First-principles data

## Mg2Cd2S2SeTe (space group Amm2)
GGA-PBEsol results
calculated bandgap energy: 1.0 eV

## C6H8N3S5Re (space group P-1)
HSE06+D3(BJ) results
calculated bandgap energy: 2.2 eV

## Rb3KZn2Pb2 (space group Pm)
HSE results
calculated bandgap energy: 0.6 eV

## Sr2CoNbO6 (space group Fm-3m)
CAM-B3LYP results
calculated bandgap energy: 6.9 eV

## PbGeSi (space group P-3m1, no. 164), +2.4% biaxial strain parallel to (0001)
mTASK results
calculated bandgap energy: 0.0 eV

## Co2Mo2Si3Ge (space group P4mm, no. 99)
GGA-PBEsol results
calculated bandgap energy: 0.0 eV

## spinel ZnTi2O4, +2% (111) biaxial strain, out-of-plane dimension fixed
GFN1-xTB (tight binding) results
calculated bandgap energy: 0.0 eV

## As2Se3 (space group C2/m), -2% uniaxial strain along [010]
PBE0 results
calculated bandgap energy: 1.6 eV
measured: unstrained As2Se3 (phase not stated): optical gap = 1.78 eV (single crystal, 298 K, photon energy where absorption coefficient is 100 cm-1)

## hcp ruthenium metal (space group P63/mmc, no. 194), under uniaxial strain of +1.5% in the [11-20] direction, other dimensions fixed
GGA-PBEsol results
calculated bandgap energy: 0.0 eV
measured: unstrained Ru (P63/mmc): band gap = 0 eV (a metal, no gap)

## OCl2 (space group I41/amd, no. 141), under 2 GPa
HSE06+D3 results
calculated bandgap energy: 3.0 eV

## BaSeF6 (space group C2, no. 5), lattice fixed to that of BaSF6
HSE12s results
calculated bandgap energy: 6.3 eV

## Si3N (space group Cmmm, no. 65)
HSE12s results
calculated bandgap energy: 0.0 eV

## Co7Ag (space group Fmm2, no. 42)
r2SCAN-L results
calculated bandgap energy: 0.0 eV

## SrTaB4 (space group P6/mmm, no. 191)
TPSS results
calculated bandgap energy: 0.0 eV

## Ti2HfTaC2N2 (space group C2/m)
HSE results
calculated bandgap energy: 0.0 eV

## InNbF8 (space group Amm2, no. 38)
r2SCAN+D3(BJ) results
calculated bandgap energy: 4.7 eV

## Nb2SeS (space group Cm, no. 8), +2% (001) biaxial strain, out-of-plane dimension fixed
AM05 results
calculated bandgap energy: 0.0 eV

## W2MoTiTe8 (space group P3m1, no. 156)
MS2 results
calculated bandgap energy: 0.0 eV

## C6H3F3 (space group C2/c, no. 15), under 2 GPa
HSE06+D3 results
calculated bandgap energy: 5.5 eV

## α-bismuth, -0.75% [11-20] uniaxial strain
HSE results
calculated bandgap energy: 0.0 eV
measured: unstrained Bi (R-3m): smallest direct gap = 0.01 eV (0 K, L-point gap of a semimetal, indirect band overlap)

## AlSiSb (space group P3m1, no. 156), -1.5% biaxial strain parallel to (11-20)
M06-2X results
calculated bandgap energy: 2.4 eV

## bismuth antimonide (space group R3m, no. 160)
PBEsol+D3(BJ) results
calculated bandgap energy: 0.0 eV

## Cs2SCl4Br2 (space group I4/mmm, no. 139)
HSE results
calculated bandgap energy: 2.7 eV

## Au4Ga3Sb3 (space group P3m1, no. 156)
HSE results
calculated bandgap energy: 0.0 eV

## InWN3 (space group Pmc21, no. 26), +3% (001) biaxial strain, out-of-plane dimension fixed
r2SCANh results
calculated bandgap energy: 1.8 eV

## NiCdF6 (space group R-3, no. 148), -1% [0001] uniaxial strain
MN12-SX results
calculated bandgap energy: 4.4 eV

## SnGe3C6 (space group Imm2, no. 44)
MS0 results
calculated bandgap energy: 0.0 eV

## IrNi5 (space group P-62m), at 16 GPa
GGA-PBEsol results
calculated bandgap energy: 0.0 eV

## Nb2SSeTe2 (space group P3m1), +1% biaxial strain in the (0001) plane, other dimensions held
HSE results
calculated bandgap energy: 0.0 eV

## Mn3Fe2IrSi6 (space group C2/m, no. 12)
HSE12s results
calculated bandgap energy: 0.0 eV

## Mo3VS8 (space group P-6m2, no. 187), +0.75% biaxial strain parallel to (0001)
GGA-PBEsol results
calculated bandgap energy: 0.0 eV

## lanthanum tantalate (space group Pbca, no. 61)
optB88-vdW results
calculated bandgap energy: 2.6 eV